| crystal | symmetry | case | functional | remark | result | experiment |
|---|---|---|---|---|---|---|
| titanium dioxide (TiO2) | Fd-3m, cubic | - | PBEsol+U | - | V/N 24.6 A^3/atom | TiO2 (P42/mnm): volume 10.41 Å³/atom (diffraction) |
| CsIBr6 | R-3m, rhombohedral | with the lattice vectors of CsICl6 | HSE | - | calculated VBM–CBM gap 1.59 eV | - |
| GeSi2 | Imma | -3% biaxial strain in the (001) plane, other dimensions held | LDA | - | ΔE vs. the undeformed cell 26.08 meV atom⁻¹; half-trace of the in-plane stress tensor (compression negative) -7.209 GPa | - |
| Pb3Sn2Si3 | Cmm2, orthorhombic | - | HSE | - | V/N 30.7 A^3/atom | - |
| AlRuW2 | Cmmm, orthorhombic | - | r²SCAN | - | V/N 14.9 A^3/atom | - |
| ordered PbS0.8Se0.2 | C2/m, monoclinic | - | HSE | doubtful | effective mass of electrons 0.16 m₀ | - |
| NbPt6Ga | P4/mmm | - | GGA-PBEsol | - | E_f -0.59 eV per atom | - |
| thallium hafnium bromide (Tl2HfBr6) | C2/m, monoclinic | - | M05-2X | - | calculated VBM–CBM gap 6.68 eV | - |
| W3VC4 | P-6m2 | - | GGA-PBEsol | - | V/N 10.0 A^3/atom | - |
| SnGaYZn | Pmmm, orthorhombic | - | GGA-PBEsol | - | E_f -0.50 eV per atom | - |
| Ag3Te2 | P-3m1 | - | rMS-RPBEl | - | E_f -0.03 eV per atom | - |
| IrBaGe2 | R-3m, rhombohedral | - | MACE-MPA-0 (machine-learned potential) | - | lowest optical phonon frequency at Γ (imaginary shown as negative) 64.65 cm-1 | - |